Calculated properties

PBEsol run on YPd (No. 63) finished: electronic density of states near the Fermi level (within about 0.2 eV) = 0.664 states/eV per atom, average electron speed at the Fermi level = 4.817 10⁵ m/s
MACE-MPA-0 (machine-learned potential) run on BaAuO2 (No. 194) finished: lowest zone-center optical phonon frequency (negative if imaginary) = 28.25 cm⁻¹
r2SCAN run on Na2SnTeO6 (R3), -1% uniaxial strain along [0001] finished: volume = 13 Å³ per atom; vs experiment: unstrained Na2SnTeO6 (P21/c): volume 11.35 Å³/atom (diffraction)
r2SCAN run on AlGa3AsSb3 (No. 25) finished: directional harmonic mean hole mass ⟨1/m_h*⟩⁻¹ = 0.108 m₀, highest Gamma-point phonon wavenumber of the calculated cell = 335.1 cm⁻¹, ΔH_mix relative to Ga4AsSb3 (Pmm2) and Al4AsSb3 (Pmm2) = -7.102 meV atom⁻¹
PET-OMat-S (machine-learned potential) run on Sr2SbCl (No. 166) finished: volume = 36 Å³ per atom
PBEsol run on ordered GaP0.25Sb0.75 (No. 160), keeping the Ga4PAs3 lattice finished: electronic density of states near the Fermi level (within about 0.2 eV) = 0.058 states/eV per atom
mTASK run on Hf2IrPd (No. 225), keeping the Hf2MnPd lattice finished: electronic density of states near the Fermi level (within about 0.2 eV) = 0.632 states/eV per atom, average electron speed at the Fermi level = 5.758 10⁵ m/s
SevenNet-0 (machine-learned potential) run on Ti4Ga3 (P6/mmm) (remark: without LO-TO splitting) finished: highest optical phonon frequency at Γ = 277 cm⁻¹